Experiment gives BaFBr (P4/nmm) a band gap of 8.3 eV (excitation spectrum threshold). According to WC, PbFCl-type BaFBr has a theoretical band gap of 4.74 eV. At the r²SCAN level, AlO (aluminium monoxide) (Imm2) (using the GaO cell parameters) shows a theoretical band gap of 2.75 eV. According to LAK, MAX-phase V₂GaC has a theoretical band gap of 0.00 eV. According to vdW-DF3-opt2, B2Al2NP3 (C2) has a theoretical band gap of 0.23 eV. At the r2SCAN+SOC level, black orthorhombic cesium lead triiodide shows a theoretical band gap of 2.20 eV. In the lab, AlN (P63mc) shows a band gap of 5.9 eV (wurtzite, 300 K). At the GGA-PBEsol level, AlN (aluminum nitride) shows a theoretical band gap of 4.11 eV. At the HSE level, Na2SrGeBr6 (R3) (on the lattice of Na2SrSnBr6) shows a theoretical band gap of 4.48 eV. According to SG4, InGa₄P₅ (R3m) ([0001] axis strained uniaxially by +1%) has a theoretical band gap of 1.10 eV. According to r²SCAN, HgCd₃S₃Se (R3m) has a theoretical band gap of 0.64 eV. According to HSE, Li₄ZnN₂ (R-3m) has a theoretical band gap of 2.06 eV. At the HSE12s level, Au₂MgZnAs₂ (P-4m2) shows a theoretical band gap of 0.00 eV. According to r2SCAN+D3(BJ), Cs₄Sn₄BrCl₁₁ (Pm) has a theoretical band gap of 3.37 eV. At the r²SCAN level, Cs₂KInBr₂Cl₂ (P2/m) shows a theoretical band gap of 3.48 eV. According to MS-PBEl, Ge3O4 (Pbam) has a theoretical band gap of 1.79 eV. According to HSE, NaAuS₃ (C2/c) has a theoretical band gap of 2.46 eV. At the r²SCAN level, Cd2SSe (P-4m2) (+1.5% biaxial strain in the (110) plane) shows a theoretical band gap of 1.13 eV. At the HSE level, ZnWN₂ (P6₃/mmc) shows a theoretical band gap of 0.96 eV. At the HSE level, Ti2NbSi2 (P4/mbm) (+3% uniaxial strain along [110]) shows a theoretical band gap of 0.00 eV. According to sX-LDA, Na₂H₂ClF₃ (Pm) (+1.5% (001) biaxial strain) has a theoretical band gap of 5.54 eV. According to HISS, Ba3Eu3Ca2Mg4 (I4/mmm) (remark: not the ground state) has a theoretical band gap of 0.00 eV. At the LDA (VWN) level, TaVNi₆ (Cmmm) shows a theoretical band gap of 0.00 eV. At the M08-SO level, SrPb5S6 (C2/m) (at 1.5 GPa) shows a theoretical band gap of 3.27 eV. According to HSE, ZrSc2Fe3Pt6 (C2/m) has a theoretical band gap of 0.00 eV. At the DD-r2SCANH level, RbAlIn₂Cl₆ (R3) shows a theoretical band gap of 5.56 eV. According to HSE, Zr4WCr (P4/mmm) has a theoretical band gap of 0.00 eV. According to GGA-PBEsol, InAl3P4 (P3m1) (+2.25% shear strain between [0001] and [1-100]) has a theoretical band gap of 1.34 eV. At the AM05 level, MgHgSe2 (I-42d) shows a theoretical band gap of 0.91 eV. According to rSCAN, Al₂BP₃ (P3m1) (at 1.5 GPa) has a theoretical band gap of 1.31 eV. At the SG4 level, ZrTi₃Si₄ (Cm) (ε = +2% along [100], all other strain components zero) shows a theoretical band gap of 0.00 eV. At the HSE03 level, NbV₃O₁₀ (P1) shows a theoretical band gap of 2.74 eV. According to AM05, YAsTe (P4/nmm) (at 3 GPa) has a theoretical band gap of 0.00 eV. According to HSE, Mg₃ZnTe₄ (P-43m) (+1.5% (111) biaxial strain) has a theoretical band gap of 2.59 eV.